At the r2SCAN level, TiBe2C2 in #164 shows a theoretical E_gap of 0.00 eV.
According to r2SCAN, Pr2ZnO4 in #12 (remark: 4f levels left out) has a theoretical E_gap of 3.05 eV.
According to HSE06, TlI7 in P4/mbm has a theoretical E_gap of 1.37 eV.
According to HSE06, BaS in Pm-3m has a theoretical E_gap of 2.46 eV. In the lab, BaS (NaCl structure, Fm-3m) shows a band gap of 3.81 eV (2 K, indirect, X-Gamma).
According to DD-r2SCANH with spin-orbit coupling, Li2GeTeO6 in #146 has a theoretical E_gap of 6.92 eV. Experimentally, it has a band gap of 4.65 eV (powder, diffuse reflectance).
At the r2SCAN+rVV10 level, Rb2BaBr4 in I-42d shows a theoretical E_gap of 5.04 eV.
According to HSE06, CsCuZrS3 in #63 has a theoretical E_gap of 1.50 eV. Experiment gives it a band gap of 1.42 eV (diffuse reflectance).
According to r2SCAN+U, FeHPO3 in #31 has a theoretical E_gap of 3.17 eV.
At the DD-r2SCANH with spin-orbit coupling level, cubic CsSnCl3 in #221 shows a theoretical E_gap of 1.14 eV. Measurements on it find a band gap of 2.83 eV (cubic perovskite, powder, 300 K, UV-visible diffuse reflectance).
At the HSE06 level, Cs2RbAuF6 in #139 shows a theoretical E_gap of 3.04 eV.
At the HSE06 level, NaFeF3 in #148 shows a theoretical E_gap of 3.39 eV.
According to HSEsol, Cs2AgTaS4 in #70 has a theoretical E_gap of 3.47 eV.
According to HSE06, Cu2In2TiS4 in P42/mcm has a theoretical E_gap of 1.58 eV.
At the HSEsol level, KTaBr3Cl3 in #160 shows a theoretical E_gap of 3.01 eV.
According to HSE06, K2TlTaTe4 in #121 has a theoretical E_gap of 1.96 eV.
According to r2SCAN, NaSbF6 in #148 has a theoretical E_gap of 6.30 eV.
At the PBE level, AuCrS2 in #166 shows a theoretical E_gap of 0.66 eV.
According to DD-r2SCANH with spin-orbit coupling, Rb2TiTeS2 in #63 has a theoretical E_gap of 2.08 eV.
At the HSE06 level, KAg2PS4 in #121 shows a theoretical E_gap of 2.27 eV. As measured, it has a band gap of 2.92 eV (powder, optical absorption edge).
At the r2SCAN+rVV10 level, Na2CeAs2 in P-3m1 shows a theoretical E_gap of 0.78 eV.
According to HSE06, Na2LuBiS4 in #10 has a theoretical E_gap of 2.78 eV.
According to DD-r2SCANH with spin-orbit coupling, Li2Al2SeS3 in #7 has a theoretical E_gap of 5.97 eV.
According to HSE06 with spin-orbit coupling, spinel ZnAl2S4 has a theoretical E_gap of 3.44 eV. Measurements on it find a band gap of 3.42 eV (spinel).
According to r2SCAN+U, Li3V2O5 in P21/m has a theoretical E_gap of 1.04 eV.